Lattice constant c, by material and method

ikunolite (Bi4S3)
- calculated, r²SCAN+D3(BJ): 40.01 Å
- calculated, r²SCAN+rVV10: 39.93 Å
- calculated, GGA-PBEsol: 38.42 Å
- expt.: 39.19 Å (ikunolite)

CsGdS2 (R-3m)
- calculated, GGA-PBEsol: 23.77 Å
- expt.: 24.041 Å (293 K, diffraction)
- expt.: 24.043 Å

CuFe2O4 (I41/amd)
- calculated, GGA-PBEsol: 8.054 Å
- expt.: 8.7 Å (tetragonally distorted H1_1 (spinel))

Ti3P (I-4)
- calculated, GGA-PBEsol: 4.898 Å
- expt.: 5.017 Å (Fe3P type)

Sm3NiGaS7 (P63)
- calculated, GGA-PBE: 6.218 Å
- expt.: 6.093 Å (powder XRD)

Na2CdSn (P63/mmc)
- calculated, GGA-PBE: 10.13 Å
- calculated, GGA-PBEsol: 10.01 Å
- expt.: 10.111 Å (diffraction)

Na3MoO4Cl (P4/nmm)
- calculated, GGA-PBEsol: 5.316 Å
- calculated, HSE06 hybrid DFT: 5.35 Å
- calculated, DFT-LDA: 5.189 Å
- expt.: 5.341 Å (296 K, diffraction)

alpha-NaFeO2-type NaInO2 (R-3m)
- calculated, GGA-PBE: 16.66 Å
- expt.: 16.35 Å (CsCl2I type)
- expt.: 16.39 Å (α-NaFeO2 type, single crystal, X-ray diffraction)